We ran PBE+U on Li4Cr3AlO8 (C2, monoclinic) and found that its formation energy is -2.6 eV per atom.
We ran PBE on K3CrF7 (P4/mbm, tetragonal) (spin-restricted) and found that its energy relative to the ferromagnetic start is 1059 meV per Cr atom.
We ran PBEsol+D3(BJ) on CsCl-type AgCd and found that its elastic constant C44 is 74.82 GPa and its Poisson's ratio (Hill average) is 0.400.
When ordered Sr0.5Ca0.5HfO3 (I-42m, tetragonal) is calculated with PBEsol, the electron effective mass is 0.81 electron masses.
We ran r2SCAN+rVV10 on Sn2Pt3S2Se8 (P-3m1, trigonal) and found that its calculated band gap is 0.0 eV.
We ran MACE-MPA-0 (machine-learned potential) on YSc2In2N5 (Imm2) (-1% biaxial strain in the (001) plane) and found that its energy relative to the unstrained cell is 3.229 meV/atom and its mean in-plane stress, positive in tension is -4.097 GPa.
When ordered Sr0.5Ca0.5ZrO3 (P4/mmm, tetragonal) is calculated with PBEsol, the volume is 14 Å³ per atom.
We ran SevenNet-0 (machine-learned potential) on LaScO3 (R-3c, rhombohedral) and found that its volume is 14 Å³ per atom. As measured, LaScO3 (Pnma) has a volume of 13.31 Å³/atom (diffraction).
When Pb2RuNbO6 (P4/mmm, tetragonal) is calculated with LDA, the density of states within about 0.2 eV of the Fermi level is 0.386 states/eV per atom, the spin polarisation near the Fermi level is -19.75 % and the largest spin moment on one atom is 0.493 μB.
We ran PBEsol on CoCu (P-6m2, hexagonal) ((10-10) in-plane biaxial strain of +1.5%) and found that its lattice constant c is 4.246 Å, its density is 9.106 g/cm³, its mean distance to the nearest neighbour is 2.448 Å, its shortest distance from Co to its first shell of neighbours is 2.448 Å, its longest distance from Co to its first shell of neighbours is 2.564 Å and its strain normal to the (10-10) plane is -1.193 %.
When SnSi2C3 (Imm2, orthorhombic) is calculated with PET-MAD-S 1.6 (machine-learned potential), the formation energy is 0.1 eV per atom.
When ferroelectric LiNbO3 (R3c) is calculated with RPBE, the calculated band gap is 3.5 eV. In the lab, it shows a band gap of 4.0 eV (approximate value).
We ran PBE on B27-TiB ((100) in-plane biaxial strain of +2%) and found that its longest distance from Ti to its first shell of neighbours is 2.617 Å and its strain normal to the (100) plane is -0.919 %.
We ran PBEsol on ordered Hf0.5Ti0.5N (P4/mmm, tetragonal) and found that its lattice constant a is 3.096 Å, its lattice constant c is 4.361 Å, its density is 10.11 g/cm³ and its mean distance to the nearest neighbour is 2.181 Å.
We ran SevenNet-l3i5 (machine-learned potential) on ScGeSe2I (I-4m2) (-1.6% biaxial strain in the (001) plane) and found that its energy relative to the unstrained cell is 3.223 meV/atom and its mean in-plane stress, positive in tension is -1.051 GPa.
When rock-salt TiN (Fm-3m) (-2% biaxial strain in the (001) plane) is calculated with SCAN, the density of states within about 0.2 eV of the Fermi level is 0.395 states/eV per atom and the mean Fermi velocity is 7.454 10⁵ m/s.
When ordered Hf0.5Ti0.5O2 (R-3m, rhombohedral) is calculated with PBEsol, the lattice constant a is 3.488 Å, the lattice constant c is 16.77 Å, the density is 8.186 g/cm³ and the mean distance to the nearest neighbour is 2.084 Å. When Hf0.5Ti0.5O2 (Pbcn) is measured, the density is 7.21 g/cm³.
We ran SevenNet-0 (machine-learned potential) on Ir2PtNiSi4 (Pm, monoclinic) and found that its bulk modulus is 161 GPa.
We ran WC on Y2ScGaN4 (R-3m) and found that its hole mass (harmonic mean over directions) is 0.549 m_e.
We ran PBE on ordered Hf0.75Ti0.25O2 (P-4m2, tetragonal) and found that its density is 8.979 g/cm³, its mean distance to the nearest neighbour is 2.024 Å, its lattice constant a is 3.548 Å, its lattice constant c is 10.45 Å and its mean distance from the Ti site to its 4 nearest neighbours is 1.988 Å.
We ran HSE06 on ordered In0.5Sc0.5N (P3m1, trigonal) and found that its calculated band gap is 2.5 eV.
We ran LDA+U on Sr2HfSnO6 (I4/m, tetragonal) (remark: doubtful) and found that its electron effective mass is 0.49 electron masses.
We ran PBE+D3(BJ) on LaLuO3 (P3m1, trigonal) ((0001) in-plane biaxial strain of +1.5%) and found that its volume is 15 Å³ per atom.
We ran r2SCAN on Au2Pt (P63/mmc, hexagonal) and found that its density of states within about 0.2 eV of the Fermi level is 0.465 states/eV per atom.